[DFT (r2SCAN)] NiB (Cmcm), -3.6% biaxial strain in the (100) plane: cell volume per atom = 7.6 Å^3/atom [observed: unstrained NiB (Cmcm): volume = 8.02 Å³/atom (diffraction)]
[BLYP] rhombohedral ordered Sc0.5Al0.5N (R-3m, #166): cell volume per atom = 10.4 Å^3/atom
[DFT (r2SCAN)] beta-W-type Nb3In: lattice parameter a = 5.309 Å, crystallographic density Dx = 8.732 g/cm^3, mean nearest-neighbour distance = 2.733 Å [observed: a = 5.3 Å (A15)]
[DFT (PBEsol)] GaBPSb (P3m1): calculated band gap Eg = 0.56 eV